DFT results

| Compound | Symmetry | System | Functional | Remark | Result | lab value |
|---|---|---|---|---|---|---|
| Fe2Pt3Ni3 | P4mm | Au substituting for Ni (next to 4 Fe, 6 Ni and 2 Pt), 16.7% Au | DFT (PBEsol) | - | density of states within about 0.4 eV of the Fermi level 1.006 states/eV per atom; spin polarisation near the Fermi level -50.03 %; net spin moment of the cell 17.96 μB; largest spin moment on one atom 3.078 μB | - |
| BiSb3SeTe5 | Cm | neutral Li interstitial, 30-atom cell, from the pure elements | PET-OMat-S+D3(BJ) (machine-learned potential) | - | formation energy -1.10 eV | - |
| CaN2 | I4/mmm | carbon replacing nitrogen, 10% C | DFT (PBE) | - | density of states within about 0.4 eV of the Fermi level 0.437 states/eV per atom | - |
| ordered CdS0.5Se0.5 | R-3m | arsenic replacing selenium, 1 in 7 | optB88-vdW | doubtful | density of states within about 0.4 eV of the Fermi level 0.244 states/eV per atom | - |
| ordered Cd0.5Zn0.5S0.5Se0.5 | P3m1 | (11-20) surface, 4.0 Å film | DFT-LDA | - | ionization energy 6.23 eV | - |
| rock salt BaS | Fm-3m | (110) surface, 11.2 Å film | PBE+D3(BJ) | - | electron affinity 2.07 eV | BaS (cubic, Fm-3m): electron affinity = 0.84 eV (800 K) |
| WMoAl10 | P312 | - | rSCAN | - | density of states within about 0.4 eV of the Fermi level 0.176 states/eV per atom | - |
| CoNi2Si3Ge3 | Imm2 | - | DFT-LDA | - | density of states within about 0.4 eV of the Fermi level 0.291 states/eV per atom | - |
| antifluorite PbMg2 | - | - | MACE-MPA-0 (machine-learned potential) | - | volume 27.5 Å³ per atom | volume = 26.62 Å³/atom (diffraction) |
| ScGe2SbTe5 | P3m1 | neutral germanium vacancy (site 2 of 2), 36-atom cell, from the pure elements | PET-OMAD-S (machine-learned potential) | doubtful: it includes the strain energy of another functional's geometry | formation energy 0.46 eV | - |
| Pd7CdSi4 | P1 | close pair | DFT (r2SCAN) | doubtful: the cells may differ in a second way, such as a distortion that only some of them made, so their differences needn't come from the stated change | density of states within about 0.4 eV of the Fermi level 0.256 states/eV per atom; interaction energy of the pair (negative for attraction) -0.753 eV | - |
| ZrSeTe | P-3m1 | arsenic replacing selenium, 1 in 8 | DFT (PBEsol) | - | density of states within about 0.4 eV of the Fermi level 0.281 states/eV per atom | - |
| MgZnF4 | P-421m | (100) surface, 9.5 Å film | hybrid DFT (HSE06) | - | calculated band gap 6.83 eV | - |
| TaC | - | (001) film, about 11 Å thick, with Ti for the outermost Ta | DFT (PBE) | - | work function 3.92 eV | - |
| ordered Mg0.75Zn0.25O | C2/m | indium replacing zinc, 1 in 4 | SevenNet-l3i5 (machine-learned potential) | - | substitution energy 2.03 eV | - |
| SbScSe2Te | R3m | 2D form, 1 layer | PBE+D3(BJ) | - | mean distance to the nearest neighbour 2.805 Å; height between the outermost atoms 6.774 Å; lattice constant a 3.990 Å | - |
| ordered In0.8Al0.1Ga0.1P0.6As0.4 | P1 | - | DFT (PBE) | - | density 4.723 g/cm³; mean distance to the nearest neighbour 2.532 Å; lattice constant a 7.302 Å; lattice constant b 8.408 Å; lattice constant c 9.412 Å; mean distance from Ga to its 4 nearest neighbours 2.478 Å | - |
| rutile MgF2 | - | silver replacing magnesium, under +1.5% of biaxial strain in the (001) plane, 1 in 8 | DFT (PBE) | - | net spin moment of the cell 1 μB; largest spin moment on one atom 0.589 μB | - |
| AlBN2 | P-4m2 | - | PET-OMAD-S (machine-learned potential) | doubtful: the cell and its end members may not have kept one structure | energy of mixing from BN and AlN in the F-43m structure 336.7 meV/atom | - |
| Al4PAs2Sb | Cm | (010) surface, 4.1 Å film | DFT-LDA | doubtful: it includes the strain energy of another functional's geometry | surface energy 0.69 J/m² | - |
| ZnCd2Se3 | I-4m2 | (100) surface, 6.4 Å film | DFT (PBE) | - | electron affinity 4.12 eV | - |
| SrSi2 | P4332 | (001) surface, 6.6 Å film | DFT (PBEsol) | - | work function 3.40 eV | - |
| In3PAsSb | Imm2 | - | AM05 | - | calculated band gap 0.00 eV | - |
| PbTlI3 | Cmcm | - | GLLB-SC | - | electron effective mass 0.40 electron masses | - |
| GaAl2As3 | I-4m2 | (100) surface, 8.0 Å film | DFT (PBEsol) | - | surface energy 0.77 J/m² | - |
| SnSi2Ge3 | Pmn21 | (100) surface, 6.1 Å film, hydrogen-capped | DFT (r2SCAN) | - | surface energy relative to the bulk and H2 molecules 0.242 J/m² | - |
| B2PN | P4/mmm | - | GFN1-xTB (tight binding) | - | density of states within about 0.4 eV of the Fermi level 0.395 states/eV per atom; highest zone-centre vibration of the computed cell 734.0 cm⁻¹ | - |
| MgLiN | P42/mmc | (101) surface, 8.6 Å film | DFT (PBEsol) | - | ionization energy 3.25 eV | - |
| GaMg2Li | Fm-3m | (110) surface, 9.2 Å film | PET-OMAD-S (machine-learned potential) | - | surface energy 0.62 J/m² | - |
| Zn2MgO3 | Imm2 | (010) surface, 19.6 Å film | HSE06@PBE | - | calculated smallest direct gap 3.190 eV | Zn2MgO3 (alloy, P63mc): band gap = 3.99 eV (film, optical transmission) |
| fluorite-type Sn2Pt | - | - | DFT (PBEsol) | - | volume 22.4 Å³ per atom | volume = 22.25 Å³/atom (diffraction) |
| TaTiSi2 | Immm | - | DFT-LDA | - | density of states within about 0.4 eV of the Fermi level 0.498 states/eV per atom | - |